crystal; symmetry; system; functional; remark; result; experiment
Ag7MnHfV7F48; #12; -; r²SCANh; -; "volumetric mass density 3.80 g cm⁻³; energy relative to competing phases 31 meV per atom"; -
CsCrGeSeS3; #148; -; DFT-r2SCAN; -; magnetic moment per atom 0.0 μ_B/atom; -
Cs2AgInCl6 double perovskite; -; -; HSEsol; -; cell volume per atom 28 A^3/atom; volume = 28.68 Å³/atom (213 K, diffraction)
YAuGe; #186; -; DFT-r2SCAN; -; "volumetric mass density 9.48 g cm⁻³; energy relative to competing phases -98 meV per atom; cohesion energy 4.73 eV/atom; density of states at the Fermi level 0.13 per eV per atom"; -
ScTi2GeN2; P63mc; (10-10) surface; DFT-r2SCAN; -; workfunction 3.2 eV; -
InGaAs2(120) surface; #26; -; r²SCAN+rVV10; -; γ_surf 0.7 J/m^2; -
CdBeS2; #122; -; HSE06 with spin-orbit coupling where it matters, at 300 K; -; valence-band DOS effective mass m_d* from HSE06 0.85 m₀; -
KBa7Bi3Se3; #146; -; r²SCANh; -; "calculated minimum vertical gap between the valence and conduction bands 1.72 eV; calculated E_g^SOC 1.31 eV; volumetric mass density 5.60 g cm⁻³; energy relative to competing phases 64 meV per atom"; -
CmC2; #63; -; DFT-r2SCAN; -; "volumetric mass density 11.57 g cm⁻³; energy relative to competing phases 63 meV per atom; cohesion energy 6.51 eV/atom; density of states at the Fermi level 0.16 per eV per atom"; -
Ca2Cu6FePt7O24; #2; -; r²SCAN+U; the magnetic order is undecided; "max. atomic moment 3.91 μ_B; saturation magnetic polarisation J_s 0.02 T; abs((N_↑ − N_↓)/(N_↑ + N_↓)) at E_F 35 %; energy gain of the FM state over the most stable alternative spin configuration -6.2 meV per magnetic atom"; -
Cs3LiCuCl5; #62; -; r²SCAN+rVV10; -; magnetic moment per atom 0.0 μ_B/atom; -
Hf2Si2AsTe; #51; -; DFT-r2SCAN; -; "modulus of rigidity 70 GPa; Young modulus 173 GPa"; -